GGA-PBE predicts that InBiO2 (indium bismuth oxide) [P4mm] (remark: without LO-TO splitting) has a top zone-centre optical mode of 427 cm-1.
revPBE+D3(BJ) gives Ba2SbI [P4/mmm] (ε_biax = +2.4% in the (001) plane, all other strains zero) (remark: without LO-TO splitting) a top zone-centre optical mode of 118 cm-1.
PET-OMat-S (machine-learned potential) predicts that ordered Mo0.4W0.6N [P-6m2] (remark: without LO-TO splitting) has a top zone-centre optical mode of 530 cm-1.
GGA-PBE predicts that TeS2 [P43212] (remark: without LO-TO splitting) has a top zone-centre optical mode of 331 cm-1.
vdW-DF-cx gives theta-TaN [P-6m2] (remark: without LO-TO splitting) a top zone-centre optical mode of 557 cm-1.
r²SCAN gives the Ti-Ta-Ru compound TiTaRu2 [P4/mmm] (8 GPa) (remark: without LO-TO splitting) a top zone-centre optical mode of 289 cm-1.
rigid-ion Morse (force field) gives SnGeSiO6 [P2] (remark: without LO-TO splitting) a top zone-centre optical mode of 1050 cm-1.
MACE-MPA-0 (machine-learned potential) gives CdBi2O6 [P42/mnm] (remark: without LO-TO splitting) a top zone-centre optical mode of 599 cm-1.
PET-MAD-S 1.6 (machine-learned potential) predicts that ordered In0.5Al0.5Sb0.5As0.5 [Pmm2] (remark: without LO-TO splitting) has a top zone-centre optical mode of 327 cm-1.
r²SCAN predicts that the Sr-Hg compound SrHg [Pm-3m] (remark: without LO-TO splitting) has a top zone-centre optical mode of 87 cm-1.
DFT-LDA predicts that Cd2HfSnO6 (cadmium hafnium tin oxide) [C2/m] (remark: without LO-TO splitting) has a top zone-centre optical mode of 764 cm-1.
GGA-PBEsol gives alpha-Sn [Fd-3m] (remark: without LO-TO splitting) a top zone-centre optical mode of 181 cm-1. When Sn (diamond cubic (alpha-Sn), Fd-3m) is measured, the highest zone-centre phonon is 198 cm⁻¹ (film, 300 K, Raman spectroscopy).
GGA-PBE gives ordered ZnS0.5Se0.5 [P-4m2] (-0.75% (110) biaxial strain) (remark: without LO-TO splitting) a top zone-centre optical mode of 273 cm-1.
GGA-PBE gives MnGeO4 [Cmmm] (remark: not the ground state; without LO-TO splitting) a top zone-centre optical mode of 772 cm-1.
GGA-PBEsol predicts that FeSb (iron antimonide) [P63/mmc] (remark: without LO-TO splitting) has a top zone-centre optical mode of 254 cm-1.
SevenNet-l3i5 (machine-learned potential) predicts that Al3InP4 [P-43m] (+1% biaxial strain in the (001) plane, other dimensions held) (remark: without LO-TO splitting) has a top zone-centre optical mode of 383 cm-1.
Tersoff (force field) gives GeSi3 [Fmm2] (-1.5% uniaxial strain along [001], other dimensions held) (remark: without LO-TO splitting) a top zone-centre optical mode of 562 cm-1. Measurements on Si0.75Ge0.25 (diamond-type random alloy, Fd-3m) find a highest zone-centre phonon of 502 cm⁻¹ (film, 300 K, Raman scattering).
GGA-PBE gives L12 YAl3 [Pm-3m] (remark: without LO-TO splitting) a top zone-centre optical mode of 295 cm-1.
optB88-vdW predicts that ordered W0.5Mo0.5S2 [P-6m2] (remark: without LO-TO splitting) has a top zone-centre optical mode of 451 cm-1.
SevenNet-0 (machine-learned potential) gives HfSiC2 [P63mc] (remark: without LO-TO splitting) a top zone-centre optical mode of 795 cm-1.
PET-MAD-S 1.6+D3(BJ) (machine-learned potential) gives ordered InSe0.5S0.5 [P-6m2] (+2% (0001) biaxial strain) (remark: without LO-TO splitting) a top zone-centre optical mode of 269 cm-1.
PET-OMat-S (machine-learned potential) predicts that YSc2AlN4 [I-4m2] (remark: without LO-TO splitting) has a top zone-centre optical mode of 615 cm-1.
PET-MAD-S 1.6 (machine-learned potential) gives Y3Si2F [P-4m2] (remark: without LO-TO splitting) a top zone-centre optical mode of 337 cm-1.
GGA-PBE gives the Pt-Co-Al compound PtCoAl2 [P4/mmm] (remark: without LO-TO splitting) a top zone-centre optical mode of 402 cm-1.
GGA-PBEsol predicts that Li2CaGeO4 [I-42m] (-1.5% (001) biaxial strain) (remark: without LO-TO splitting) has a top zone-centre optical mode of 712 cm-1.
Stillinger-Weber (force field) predicts that ordered CdS0.5Se0.5 [P-4m2] (remark: without LO-TO splitting) has a top zone-centre optical mode of 368 cm-1.
r²SCAN gives TiMoN2 [P-6m2] (at 4 GPa) (remark: without LO-TO splitting) a top zone-centre optical mode of 588 cm-1.
GFN1-xTB (tight binding) gives a sheet of MoSe2 (molybdenum selenide) (in-plane strain: +0.5%, biaxial) (remark: without LO-TO splitting) a top zone-centre optical mode of 300 cm-1.
GGA-PBE predicts that wurtzite CuCl [P63mc] (remark: without LO-TO splitting) has a top zone-centre optical mode of 247 cm-1. Experimentally, CuCl (F-43m) has a highest zone-centre phonon of 173 cm⁻¹ (single crystal, 80 K, Raman).
PET-OMat-S (machine-learned potential) gives hexagonal close-packed Ir (10 GPa) (remark: without LO-TO splitting) a top zone-centre optical mode of 214 cm-1.
PET-MAD-S 1.6 (machine-learned potential) gives NbPdGe (niobium palladium germanide) [P4/nmm] (remark: without LO-TO splitting) a top zone-centre optical mode of 274 cm-1.
PET-OMAD-S+D3(BJ) (machine-learned potential) predicts that ordered BeTe0.5S0.5 [P-4m2] (remark: without LO-TO splitting) has a top zone-centre optical mode of 595 cm-1.